Calculated properties

Formula	Symmetry	Case	Functional	Remark	Result	measured
Ta2Nb2CrN5	C2/m	-	DFT-PBE	-	magnetic moment per atom 0.25 μB per atom	-
Mg2Cu	P6_222	-	DFT-r2SCAN	-	calculated bandgap 0.00 eV	Mg2Cu (Fddd): band gap = 0 eV (metallic, no gap)
Mg2SnSe6Te	-	2D form	r²SCAN+D3(BJ)	-	VBM depth below vacuum 5.82 eV	-
In3GaAsSb3	Pmm2	-	DFT-PBE	-	calculated density 5.358 g/cm^3; average nearest-neighbor distance 2.754 Å; lattice parameter a 4.532 Å; unit-cell parameter b 4.541 Å; c-axis lattice parameter 12.87 Å; mean distance d_avg of the 4 nearest atoms from the As site 2.669 Å	-
InI (indium(I) iodide)	-	2D form, +0.5% in-plane uniaxial strain perpendicular to the shortest lattice vector	DFT (LDA)	-	average electron effective mass 0.20 m_e	-
Sc3AlN4	Pmmm	+1.5% biaxial strain in the (100) plane, other dimensions held	MACE-MPA-0 (machine-learned potential)	-	lowest Γ-point phonon frequency excluding acoustic modes (imaginary reported as negative) -169.0 cm⁻¹	-
Ba2ZrHfO6	P4/mmm	-	HSEsol	-	calculated E_g (direct) 4.938 eV	-
BiVBr6	-	sheet, +3% uniaxial strain along a shortest lattice vector, other dimensions held	DFT-PBE	-	conduction band minimum below the vacuum level 5.76 eV	-
WVO4	P2_1/c	FM spin arrangement	DFT-r2SCAN	-	magnetic moment per atom 0.48 μB per atom	-
Co3Ni2Si10	C2/m	-	DFT-PBEsol	-	incompressibility 187 GPa	-
GeBi4Te7	P-3m1	[0001] axis strained by -1.5%, remaining dimensions unchanged	DFT-HSE06	-	calculated bandgap 0.65 eV	unstrained GeBi4Te7 (layered, alternating Bi2Te3 quintuple and GeBi2Te4 septuple layers, PbBi4Te7 type, P-3m1): band gap = 0.17 eV (single crystal, 23 K, ARPES)
Au6CdZrSe6	R3	-	PET-MAD-S 1.6 (machine-learned potential)	-	lowest Γ-point phonon frequency excluding acoustic modes (imaginary reported as negative) 27.72 cm⁻¹	-
niggliite (PtSn)	-	uniaxial strain ∥ [1-100]: +1%	MACE-MPA-0 (machine-learned potential)	-	strain energy per atom 0.495 meV/atom; uniaxial stress (+ tensile, − compressive) 0.761 GPa	-
WSTe	Pm	-	DFT (LDA)	-	calculated E_g (direct) 0.718 eV	-
Cu2GaAlO4	P-3m1	(10-10) in-plane biaxial strain of +2.4%	B3LYP	-	calculated E_g (direct) 4.298 eV	-
α-tantalum hemicarbide	P-3m1	-	DFT (LDA)	-	D(E_F) 0.226 states/eV per atom; average electron speed at the Fermi level 4.112 10⁵ m/s	-
InAlPAs	Pm	uniaxial strain ∥ [010]: -1.5%	DFT-PBEsol	-	harmonic mean of the directional hole effective masses 0.181 m_e; strain energy per atom 1.716 meV/atom; uniaxial stress (+ tensile, − compressive) -1.463 GPa	-
MnZnTe2	P-6m2	-	MACE-MPA-0 (machine-learned potential)	-	polycrystalline shear modulus in the Voigt-Reuss-Hill approximation 9.89 GPa; VRH Young's modulus 27.36 GPa; single-crystal elastic constant C11 60.10 GPa; single-crystal elastic constant C12 48.06 GPa; single-crystal elastic constant C13 25.25 GPa; single-crystal elastic constant C33 47.72 GPa	-
HfN (hafnium nitride)	P6_3/mmc	[0001] axis strained by +2.4%, remaining dimensions unchanged	DFT-PBEsol	doubtful	average electron speed at the Fermi level 5.082 10⁵ m/s	-
ZrN (zirconium nitride)	P6_3/mmc	-	DFT (LDA)	-	density of states N(E) averaged over approximately E_F ± 0.2 eV 0.275 states/eV per atom	-
AgMnO2	P6_3/mmc	-	DFT-PBE	without LO-TO splitting	highest-frequency Γ mode without LO–TO splitting 527 cm⁻¹	-
MgSnS2	P-6m2	-	DFT (LDA)	-	volume 27.9 Å³/atom	-
WSnS3Se	P3m1	(0001) in-plane biaxial strain of +2%	vdW-DF-cx	-	density of states N(E) averaged over approximately E_F ± 0.2 eV 0.255 states/eV per atom	-
Hf5S6Se4	P3m1	-	HSE06@PBE	-	calculated bandgap 0.92 eV	HfS1.2Se0.8 (alloy, CdI2-type layered hexagonal, P-3m1): band gap = 1.66 eV (300 K, optical absorption)
GaB2N3	Imm2	(001) in-plane biaxial strain of +0.8%	GW (G0W0@PBEsol)	-	calculated bandgap 4.27 eV	-
MoTiS4	P-3m1	(0001) in-plane biaxial strain of +3%	DFT (LDA)	doubtful: the average over energy may be far from the value at the Fermi level itself, and can even change the other way	density of states N(E) averaged over approximately E_F ± 0.4 eV 0.264 states/eV per atom	-
Sc3InAl2N6	P4mm	-	rSCAN	-	average electron effective mass 0.29 m_e	-
ScTaH2	Pmmm	+1.5% biaxial strain in the (001) plane	DFT-PBEsol	-	volume 11.3 Å³/atom	-
RuIrNi2Si8	P4/mmm	-	PET-OMat-S (machine-learned potential)	without LO-TO splitting	highest-frequency Γ mode without LO–TO splitting 405 cm⁻¹	-
Ge4Sb2BrI	Cm	-	DFT-PBE	-	formation energy from the elements -0.03 eV per atom	-
TiRuO4	P2_1/c	-	MACE-MPA-0 (machine-learned potential)	-	lowest Γ-point phonon frequency excluding acoustic modes (imaginary reported as negative) -109.3 cm⁻¹	-
Ru4GeSi3	R3	-1% biaxial strain in the (0001) plane	PET-OMAD-S (machine-learned potential)	-	volume 13.0 Å³/atom	-